Calculated properties

Within r2SCAN0, Ba2ZrTiO6 [Cm] is found to have a theoretical largest Eg near the Fermi energy of 5.088 eV and a theoretical electronic gap between occupied and empty levels of 5.088 eV. When Ba2ZrTiO6 (alloy, Pm-3m) is measured, the band gap is 3.3 eV (diffuse reflectance).
TiO2 [Pnma] was studied in PBEsol0, where its theoretical largest Eg near the Fermi energy equals 5.505 eV and its theoretical electronic gap between occupied and empty levels equals 5.505 eV. In the lab, TiO2 (phase not stated) shows a band gap of 3.0 eV (bulk).